Simulation summary

r2SCAN+rVV10 predicts that ReCu2Cl6 (R-3) (remark: not the ground state) has a net magnetization of 0.33 μ_B/atom. DFT-PBEsol gives Mn2Ni4InGa (R-3m) (-3.6% uniaxial strain along [1-100], other dimensions held) a net magnetization of 0.99 μ_B/atom. In experiments on unstrained Mn2Ni4InGa (alloy, Fm-3m), the saturation moment per atom is 1.034 μB (6 K, SQUID magnetometry). DFT-PBEsol gives CrFeO₃ (R3c) a net magnetization of 0.00 μ_B/atom. DFT-PBEsol predicts that B2 FeCo (Pm-3m) has a net magnetization of 2.28 μ_B/atom. In experiments on it, the saturation moment per atom is 2.35 μB (CuZn type, 0 K, ordered state). DFT-PBE gives MnSbSe₂I (C2/m) a net magnetization of 1.00 μ_B/atom. DFT-r2SCAN gives EuHfO₂Cl₂ (P4mm) a net magnetization of 1.15 μ_B/atom. DFT (LDA) predicts that V₃Fe₃Co₂ (P4̄m2) (+1% isotropic strain within the (001) plane) has a net magnetization of 0.96 μ_B/atom. DFT-r2SCAN gives PbCaFeBiO₆ (F4̄3m) a net magnetization of 0.49 μ_B/atom. DFT-PBEsol predicts that Cr₂TiS₄ (C2/m) (uniaxial [001] strain of -2%) has a net magnetization of 0.83 μ_B/atom. DFT-PBE gives Ca₂MnVO₆ (P4/mmm) a net magnetization of 0.28 μ_B/atom. DFT-PBEsol gives Fe₃CoNi₈ (P2/m) (uniaxial [001] strain of +2.25%) a net magnetization of 1.27 μ_B/atom. DFT (LDA) gives CaMnAsBi (I4/mmm) (+4.5% isotropic strain within the (001) plane) a net magnetization of 0.00 μ_B/atom. DFT-PBEsol gives MnFeTi₂O₆ (R3) (remark: not the ground state) a net magnetization of 0.90 μ_B/atom. PBE+U predicts that NaMnRhF₆ (P4₂nm) has a net magnetization of 0.00 μ_B/atom. DFT-PBE predicts that Ca₂FeMoBi₄ (P4̄m2) has a net magnetization of 0.32 μ_B/atom. DFT-PBEsol gives CrMn₂Ni₃P₃ (Amm2) (-2% isotropic strain within the (010) plane) a net magnetization of 0.77 μ_B/atom. DFT-r2SCAN predicts that Li2V3GaO8 (P2/c) has a net magnetization of 0.29 μ_B/atom. rSCAN predicts that CuZr (Pm3̄m) has a net magnetization of 0.00 μ_B/atom. DFT-PBEsol gives L12 Ni₃Pt (Pm3̄m) a net magnetization of 0.61 μ_B/atom. When Ni3Pt (Pm-3m) is measured, the saturation moment per atom is 0.415 μB (Cu3Au type, 0 K, ordered state). DFT-r2SCAN predicts that MnFeCoNi5 (P4/mmm) (on the lattice of MnFePtNi5) (remark: doubtful) has a net magnetization of 1.52 μ_B/atom. DFT-PBEsol predicts that CoRhAs (P6̄2m) (under 4 GPa) has a net magnetization of 0.37 μ_B/atom. HSEsol gives Fe₄WTeO₁₂ (Cmmm) a net magnetization of 0.22 μ_B/atom. RPBE gives TiMn₅Sn₂ (Amm2) (+3% isotropic strain within the (100) plane) (remark: doubtful) a net magnetization of 1.33 μ_B/atom. DFT-PBE predicts that TiTaO4 (Cmc21) has a net magnetization of 0.17 μ_B/atom.